Calculated properties

## Pa2CoP2 [P63/mmc]
r2SCAN meta-GGA results
remark: the magnetic order is undecided
max. atomic moment: 0.14 μ_B
μ_0M_s: 0.05 T
magnitude of the spin polarisation of the Fermi-level density of states: 16 %
energy change from FM to the most stable non-FM ordering: 1 meV per magnetic atom

## trigonal EuAl2Si2 [P-3m1]
r2SCAN meta-GGA results
remark: the magnetic order is undecided
max. atomic moment: 6.76 μ_B
μ_0M_s: 0.75 T
magnitude of the spin polarisation of the Fermi-level density of states: 71 %
energy change from FM to the most stable non-FM ordering: 2 meV per magnetic atom
experimental value: saturation moment per atom 1.4 μB (single crystal, in a saturating field, 2 K, SQUID magnetisation)

## monoclinic K2HgFe2O5 [P2/c]
r²SCAN+U results
max. atomic moment: 3.67 μ_B
μ_0M_s: 0.00 T
energy change from FM to the most stable non-FM ordering: -243 meV per magnetic atom

## tetragonal Cs3K2Ni3F11 [P4mm]
r²SCAN+U results
max. atomic moment: 1.74 μ_B
μ_0M_s: 0.00 T
energy change from FM to the most stable non-FM ordering: -44 meV per magnetic atom

## triclinic La4Cu3IrO12 [P-1]
r2SCAN meta-GGA results
max. atomic moment: 0.77 μ_B
μ_0M_s: 0.10 T
magnitude of the spin polarisation of the Fermi-level density of states: 23 %

## monoclinic CoF4 [P2/c]
r²SCAN+U results
max. atomic moment: 2.31 μ_B
μ_0M_s: 0.00 T
energy change from FM to the most stable non-FM ordering: -7 meV per magnetic atom

## GaReCl8 [Cmcm]
r²SCAN+rVV10 results
remark: the magnetic order is undecided
max. atomic moment: 1.08 μ_B
μ_0M_s: 0.09 T
energy change from FM to the most stable non-FM ordering: 0.0 meV per magnetic atom

## orthorhombic FeF4 [Cmmm]
r2SCAN meta-GGA results
max. atomic moment: 3.04 μ_B
μ_0M_s: 0.71 T
energy change from FM to the most stable non-FM ordering: 0.0 meV per magnetic atom

## trirutile MnSb2O6
r²SCAN+rVV10 results
max. atomic moment: 4.06 μ_B
μ_0M_s: 0.00 T
magnitude of the spin polarisation of the Fermi-level density of states: 0.0 %
energy change from FM to the most stable non-FM ordering: -8 meV per magnetic atom
experimental value: MnSb2O6 (P321): ordered moment 4.6 μB (for Mn, at 2.6 K, by neutron diffraction, on a powder); MnSb2O6 (trigonal chiral layered, P321): saturation moment per atom 0.5444 μB (powder, in a saturating field, 2.4 K, pulsed-field magnetisation)

## rhombohedral MgVWB6 [R3m]
DFT (PBE) results
max. atomic moment: 0.30 μ_B
μ_0M_s: 0.00 T
magnitude of the spin polarisation of the Fermi-level density of states: 0.0 %
energy change from FM to the most stable non-FM ordering: -1 meV per magnetic atom

## monoclinic Eu2Ir2HgSn3 [Cm]
r2SCAN meta-GGA results
max. atomic moment: 6.78 μ_B
μ_0M_s: 0.88 T
magnitude of the spin polarisation of the Fermi-level density of states: 37 %
energy change from FM to the most stable non-FM ordering: 5 meV per magnetic atom

## orthorhombic Ra4CrO5 [Cmcm]
r²SCAN+U+rVV10 results
max. atomic moment: 2.86 μ_B
μ_0M_s: 0.00 T
energy change from FM to the most stable non-FM ordering: -108 meV per magnetic atom

## alpha-CsCrI3 [P63/mmc]
r2SCAN meta-GGA results
max. atomic moment: 3.78 μ_B
μ_0M_s: 0.23 T
magnitude of the spin polarisation of the Fermi-level density of states: 100 %
energy change from FM to the most stable non-FM ordering: 10 meV per magnetic atom
experimental value: CsCrI3 (β, Pbcn): ordered moment 3.16 μB (for Cr, 1.2 K, neutron diffraction)

## Ni5O8 [R-3m]
r²SCAN+U results
max. atomic moment: 1.82 μ_B
μ_0M_s: 0.36 T
magnitude of the spin polarisation of the Fermi-level density of states: 100 %

## GdMgAg2 [Fm-3m]
DFT (PBE) results
max. atomic moment: 7.02 μ_B
μ_0M_s: 0.00 T
magnitude of the spin polarisation of the Fermi-level density of states: 0.0 %
energy change from FM to the most stable non-FM ordering: -2 meV per magnetic atom

## Ba2MnF6 [I4/mmm]
r²SCAN+U results
max. atomic moment: 4.17 μ_B
μ_0M_s: 0.00 T
energy change from FM to the most stable non-FM ordering: -27 meV per magnetic atom